Simulation summary

We ran HSE06 hybrid DFT on the wurtzite-derived CdGeN2(010) surface (slab thickness = 10.3 Å) and found that its average nearest-neighbor distance ⟨d_NN⟩ is 1.915 angstrom, its slab thickness between the outermost nuclei is 9.150 angstrom and its shortest nearest-neighbor distance is 1.755 angstrom.

We ran PET-OMat-S (machine-learned potential) on InGaAl3Sb5 in Imm2 and found that its heat of formation is -0.13 eV/atom.

We ran SOGGA on Heusler NbCo2Al and found that its magnetic moment is 0.50 μB/atom. When it is measured, the saturation moment per atom is 0.3375 μB.

When a neutral Mo vacancy (V_Mo) (site 1 of 3) in Mo3Re2S10 in #8 (supercell size: 30 atoms) is calculated with HSE06+D3(BJ) (remark: doubtful: the average over energy may be far from the value at the Fermi level itself, and can even change the other way), the DOS within ~0.4 eV of E_F is 0.155 states/eV per atom.